{"formula": "monoclinic NiP₂", "xc": "PW91", "remark": "doubtful", "harmonic average of the effective mass of holes over crystal directions [m_e]": 0.226}
{"formula": "Cd3 Pd1", "sg": "Pm3̄m", "case": "+1.5% axial strain in the [001] direction", "xc": "PET-OMAD-S (machine-learned potential)", "energy relative to the unstrained structure [meV atom⁻¹]": 0.406, "uniaxial stress σ (positive in tension) [GPa]": 0.591}
{"formula": "Bi1 Cl6 Cu1 K2", "sg": "Fm3̄m", "xc": "DFT-PBEsol", "ρ_calc [g/cm3]": 3.468, "mean distance to the closest neighbouring atom [Å]": 2.700, "lattice parameter along the a axis [Å]": 10.26, "mean bond length between the Bi site and its 6 nearest neighbours [Å]": 2.693}
{"formula": "3C-SiC", "case": "+3% axial strain in the [110] direction", "xc": "MEAM (force field)", "energy relative to the unstrained structure [meV atom⁻¹]": 9.430, "uniaxial stress σ (positive in tension) [GPa]": 9.727}
{"formula": "TaGeC2", "sg": "P3m1", "case": "P3m1 order with 12% unlike pairs", "xc": "DFT (LDA)", "average volume per atom [Å3/atom]": 12.6}
{"formula": "NaLi2Bi3S6", "sg": "C2/m", "case": "-1.5% biaxial strain in the (010) plane", "xc": "MACE-MPA-0 (machine-learned potential)", "energy relative to the unstrained structure [meV atom⁻¹]": 2.646, "half-trace of the in-plane stress tensor (compression negative) [GPa]": -1.272}
{"formula": "C1 La5 Pb3", "sg": "P6₃/mcm", "xc": "DFT-PBEsol", "formation energy from the elements [eV atom⁻¹]": -0.53}
{"formula": "Ge2 Hf2 Ni1 Pt1", "sg": "P4̄m2", "xc": "DFT-PBE", "remark": "doubtful: the gap is so narrow that the bands may be inverted", "harmonic average of the effective mass of holes over crystal directions [m_e]": 0.405}
{"formula": "Re1 S2 Se2 Ti1", "sg": "P6̄m2", "xc": "rev-vdW-DF2", "average volume per atom [Å3/atom]": 19.8}
{"formula": "Si5 Sn7", "sg": "P3m1", "case": "uniaxial strain ∥ [112̄0]: +2.4%, transverse dimensions constant", "xc": "DFT-PBEsol", "mean distance to the closest neighbouring atom [Å]": 2.603, "distance from tin to the closest atom in its first coordination shell [Å]": 2.612, "longest Sn–X distance (X = first-shell neighbor) [Å]": 2.803}
{"formula": "Ge3 Si7", "sg": "Cm", "case": "under biaxial strain of -1% in the (100) plane", "xc": "DFT-PBE", "average volume per atom [Å3/atom]": 21.1}
{"formula": "Co2 Ge1 Ni1 Si1", "sg": "P6̄m2", "case": "under biaxial strain of +1.5% in the (0001) plane", "xc": "SevenNet-l3i5 (machine-learned potential)", "energy relative to the unstrained structure [meV atom⁻¹]": 4.981, "half-trace of the in-plane stress tensor (compression negative) [GPa]": 4.247}
{"formula": "AgCNS", "sg": "P63mc", "xc": "DFT-PBEsol", "average volume per atom [Å3/atom]": 21.6, "measured": "AgCNS (C2/c): volume 18.00 Å³/atom (293 K, diffraction)"}
{"formula": "As1 Ca1 I1 Sr1", "sg": "Pmm2", "case": "under biaxial strain of +1% in the (001) plane", "xc": "DFT-PBEsol", "harmonic average of the effective mass of holes over crystal directions [m_e]": 0.828, "energy relative to the unstrained structure [meV atom⁻¹]": 0.348, "half-trace of the in-plane stress tensor (compression negative) [GPa]": 0.133}
{"formula": "Al1 In1 O3", "sg": "R3m", "case": "-0.8% axial strain in the [0001] direction", "xc": "DFT (LDA)", "energy relative to the unstrained structure [meV atom⁻¹]": 0.569, "uniaxial stress σ (positive in tension) [GPa]": -2.143}
{"formula": "O6 Pb2 Sn1 Zr1", "sg": "Pmm2", "case": "under biaxial strain of -0.5% in the (001) plane", "xc": "DFT-PBE", "average volume per atom [Å3/atom]": 14.4}